Calculated properties

Crystal & Symmetry & System & Theory & Result & experimental value \\
\hline
GeC & P2/m, No. 10 & atomically thin sheet, layer count 1 & HISS & calculated lowest direct band-gap energy E$_{dir}$ 1.892 eV & - \\
CaZrV$_2$O$_8$ (100) & I$\bar{4}$m2, No. 119 & film thickness 7.0 Å & HISS+SOC & calculated lowest direct band-gap energy E$_{dir}$ 5.202 eV & - \\
Ga$_2$I$_3$ & P2$_1$/c, No. 14 & - & HSE06 & calculated lowest direct band-gap energy E$_{dir}$ 2.790 eV & - \\
CsHSe & R3m, No. 160 & - & r2SCAN & calculated lowest direct band-gap energy E$_{dir}$ 3.176 eV & - \\
Ba2CaS3 & Immm & - & LDA & calculated lowest direct band-gap energy E$_{dir}$ 2.097 eV & - \\
WAlO4 & C2/m & (110) surface, 14.5 Å film & HSE03 & calculated lowest direct band-gap energy E$_{dir}$ 1.754 eV & - \\
BaSr2O3 & Immm & (100) surface, 5.5 Å film & HISS & calculated lowest direct band-gap energy E$_{dir}$ 2.488 eV & - \\
Cd2HgSe2Te & Cm & (010) surface, 6.6 Å film & r2SCAN & calculated lowest direct band-gap energy E$_{dir}$ 1.537 eV & - \\
thallous chloroplatinate & Fm-3m & - & HSE06 & calculated lowest direct band-gap energy E$_{dir}$ 3.029 eV & - \\
YBiV2O8 & I-4m2 & (100) surface, 3.6 Å film & HSE12+SOC & calculated lowest direct band-gap energy E$_{dir}$ 4.626 eV & bulk Bi0.5Y0.5VO4 (alloy, I41/amd): band gap = 2.7 eV (diffuse reflectance onset) \\
BeCdSe$_2$ (100) & Pmn2$_1$, No. 31 & film thickness 9.7 Å & PBEsol & calculated lowest direct band-gap energy E$_{dir}$ 2.054 eV & - \\
Cd$_3$Se$_2$Te (010) & Imm2, No. 44 & film thickness 6.6 Å & HSE06 & calculated lowest direct band-gap energy E$_{dir}$ 2.016 eV & - \\
ordered Cs$_{0.5}$Rb$_{0.5}$ZnP & P$\bar{3}$m1, No. 164 & - & HISS & calculated lowest direct band-gap energy E$_{dir}$ 1.725 eV; directionally averaged hole effective mass (harmonic mean) 0.243 mₑ & - \\
HgHI & P1, No. 1 & atomically thin sheet, 2-layer slab & PBEsol+D3(BJ) & calculated lowest direct band-gap energy E$_{dir}$ 1.751 eV & - \\
BeCdHgTe3 & Cm & (010) surface, 10.9 Å film & HISS+SOC & calculated lowest direct band-gap energy E$_{dir}$ 2.190 eV & - \\
ZrPt$_2$Se$_5$Te & Cm, No. 8 & atomically thin sheet, 3-layer slab & HSEsol & calculated lowest direct band-gap energy E$_{dir}$ 1.071 eV & - \\
Ta$_2$SnO$_6$ (010) & C2/m, No. 12 & film thickness 7.7 Å & BEEF-vdW & calculated lowest direct band-gap energy E$_{dir}$ 2.675 eV & - \\
LaAuS2 & Pmma & (001) surface, 5.8 Å film & HSE06 & calculated lowest direct band-gap energy E$_{dir}$ 1.857 eV & - \\
BaTa$_2$O$_6$ (10$\bar{1}$1) & P$\bar{3}$1m, No. 162 & film thickness 10.7 Å & PBEsol & calculated lowest direct band-gap energy E$_{dir}$ 4.384 eV & bulk BaTa2O6 (tetragonal, P4/mbm): band gap = 3.8 eV \\
monoclinic Pb3SSeTe(110) surface & C2/m & t_film = 12.4 Å & HSE06 & calculated lowest direct band-gap energy E$_{dir}$ 1.463 eV & - \\
SrBiO3 & - & (11-20) film, about 12 Å thick (on the ordered crystal's own axes), with S for the outermost O & HSE06 & calculated lowest direct band-gap energy E$_{dir}$ 1.960 eV & - \\
RbGaPH & P3m1, No. 156 & - & HISS & calculated lowest direct band-gap energy E$_{dir}$ 2.890 eV & - \\
BaCu$_2$HfSe$_4$ & I222, No. 23 & - & OFR2 & calculated lowest direct band-gap energy E$_{dir}$ 1.515 eV & - \\
ordered Cd$_{0.6}$Hg$_{0.4}$S$_{0.2}$Te$_{0.8}$ (11$\bar{2}$0) & R3m, No. 160 & film thickness 9.0 Å & PBEsol & calculated lowest direct band-gap energy E$_{dir}$ 1.096 eV & - \\